Calculated properties

We ran DFT-PBEsol on the cesium zinc antimonide Cs4ZnSb2 [#166] (remark: without LO-TO splitting) and found that its highest phonon wavenumber at q = 0 (without LO–TO splitting) is 276 cm⁻¹.
When YMn2Ge2 [I4/mmm] is calculated with DFT-PBEsol, the average volume per atom is 16 Å3/atom.
We ran v2-sregTM on the Zr-Fe-Al compound Zr2Fe2Al [#71] ([100] axis strained uniaxially by +1.5%) and found that its DOS within ~0.2 eV of EF is 0.698 states/eV per atom.
We ran PET-OMAD-S (machine-learned potential) on Hg2Zn2Se3Te [Pm] and found that its E_f is -0.4 eV/atom.
When the Ta-W-Ni compound Ta3W2Ni [#123] is calculated with hybrid DFT (HSE06), the calculated E_gap is 0.0 eV.
When L1₂-ordered Pt3Ag is calculated with SG4, the average volume per atom is 15 Å3/atom. Experiment gives it a volume of 14.83 Å³/atom (diffraction).
When the potassium lead tin arsenide K2PbSnAs2 [#156] is calculated with PET-OMat-S (machine-learned potential), the E_f is -0.4 eV/atom.
When B2 RuAl (+3% shear, axes [001] and [110]) is calculated with LAK, the calculated E_gap is 0.0 eV. In experiments on unstrained RuAl (Pm-3m), the band gap is 0 eV (metallic, no gap).
We ran DFT (LDA) on Au3SnBiSb [Cmcm] and found that its E_f is -0.1 eV/atom.
We ran DFT (r2SCAN) on In4Al2NSbAs4 [#6] (+1.5% [100] uniaxial strain, lateral dimensions fixed) (remark: without LO-TO splitting) and found that its highest phonon wavenumber at q = 0 (without LO–TO splitting) is 485 cm⁻¹.
We ran r2SCAN-L on Cd2AsAt [I-42d] and found that its E_f is -0.4 eV/atom.
We ran DFT (LDA) on ScAsSe3 [P21/m] and found that its E_f is -0.9 eV/atom.
We ran DFT (r2SCAN) on SrSnSeO6 [#149] (in the CaSnSeO6 lattice) and found that its average nearest-neighbour interatomic distance is 1.892 Å and its average Sr-site bond length (6 nearest neighbors) is 2.427 Å.
When the lanthanum cobalt hydride LaCoH6 [#166] ((0001) plane strained biaxially by -0.5%) is calculated with PBEsol+DMFT, the largest lasting magnetic moment of any d shell in the paramagnetic regime is 0.000 Bohr magnetons and the largest instantaneous d-shell magnetic moment is 1.230 Bohr magnetons.
When NaLiS [F-43m] is calculated with MGGAC (remark: doubtful), the reciprocal of the direction-averaged inverse hole effective mass is 1.061 m₀.
When Ir4GeSi [#99] is calculated with DFT (r2SCAN), the E_f is -0.1 eV/atom.
When CsRb2PF6 [R3] is calculated with SevenNet-0 (machine-learned potential), the C44 is 7.68 GPa, the ν_VRH is 0.400, the longitudinal sound velocity vl (polycrystalline) is 2.691 km/s, the transverse sound velocity vt of the polycrystalline aggregate is 1.097 km/s and the θD from elastic constants is 133.1 K.
When the Ir-Cu-Zn compound Ir2CuZn4 [#65] is calculated with SevenNet-l3i5 (machine-learned potential) (remark: without LO-TO splitting), the highest phonon wavenumber at q = 0 (without LO–TO splitting) is 236 cm⁻¹.
We ran DFT-PBEsol on LaLu3O4F4 [Imm2] (remark: doubtful) and found that its reciprocal of the direction-averaged inverse hole effective mass is 3.246 m₀.
When the zirconium tin oxide Zr3SnO8 [#71] is calculated with DFT (LDA), the average volume per atom is 12 Å3/atom.
When the Co-Cu-Al compound CoCuAl [#129] is calculated with optB86b-vdW+SOC, the total magnetic moment per atom is 0.4 μB per atom.
We ran DFT (r2SCAN) on Ti6InSn [P-6m2] and found that its phonon-limited basal-plane resistivity at 300 K is 134.0 μΩ cm, its c-axis electron-phonon resistivity at 300 K is 58.54 μΩ cm, its electron-phonon coupling strength λ is 0.413 and its average distance an electron travels between collisions at 300 K is 2.721 nm.
We ran DFT (r2SCAN) on the Hf-Zn-In compound Hf3Zn2In [#123] and found that its electron-phonon resistivity at 300 K is 36 μΩ cm.
We ran DFT (r2SCAN) on AsPO4 [#63] and found that its calculated Eg (direct) is 4.678 eV.
When Zr2Ta2Pt [I4/mmm] is calculated with DFT (r2SCAN), the calculated density is 12.91 g/cm³, the average nearest-neighbour interatomic distance is 2.865 Å, the lattice parameter along the a axis is 3.384 Å, the lattice parameter c is 16.61 Å and the average Pt-site bond length (8 nearest neighbors) is 2.896 Å.
When the Nb-Pt-Ni compound Nb2PtNi [#123] is calculated with hybrid DFT (HSE06), the lowest ω_opt(Γ) (< 0 if imaginary) is 117.4 cm⁻¹.
When GeS2 [Fdd2] (+1.6% uniaxial strain along [010]) is calculated with DFT-PBEsol, the lattice parameter along the a axis is 10.97 Å, the lattice constant b is 22.91 Å, the lattice parameter c is 7.977 Å, the calculated density is 2.718 g/cm³, the average nearest-neighbour interatomic distance is 2.230 Å and the shortest bond length from S to its first coordination sphere is 2.227 Å. When GeS2 (Fdd2) is measured, a = 11.66, b = 22.34, c = 6.86 Å (diffraction, on the paper's own axes). When unstrained GeS2 (orthorhombic, Fdd2) is measured, the density is 3.01 g/cm³ (298 K).
We ran DFT (r2SCAN) on the Au-Zn compound Au2Zn3 [#164] and found that its lattice parameter along the a axis is 4.302 Å, its lattice parameter c is 5.359 Å, its calculated density is 11.41 g/cm³ and its average nearest-neighbour interatomic distance is 2.568 Å.
When the cesium indium phosphide Cs3InP2 [#72] is calculated with DFT (r2SCAN), the calculated density is 4.152 g/cm³, the average nearest-neighbour interatomic distance is 3.086 Å, the lattice parameter along the a axis is 8.328 Å, the lattice constant b is 15.61 Å, the lattice parameter c is 7.084 Å and the avg. 1NN shell distance (Cs site) is 3.778 Å.
When CdSnSeO6 [#149] is calculated with DFT (r2SCAN), the lattice parameter along the a axis is 5.121 Å, the lattice parameter c is 4.806 Å, the calculated density is 6.179 g/cm³ and the average nearest-neighbour interatomic distance is 1.897 Å.
When the zinc aluminum bismuth oxide Zn2AlBiO6 [#146] is calculated with DFT (r2SCAN), the electron effective mass m* is 0.25 m₀.
We ran r2SCAN+D3(BJ)+SOC on the Ta-Nb compound Ta3Nb5 [#123] and found that its E_f is 0.0 eV/atom.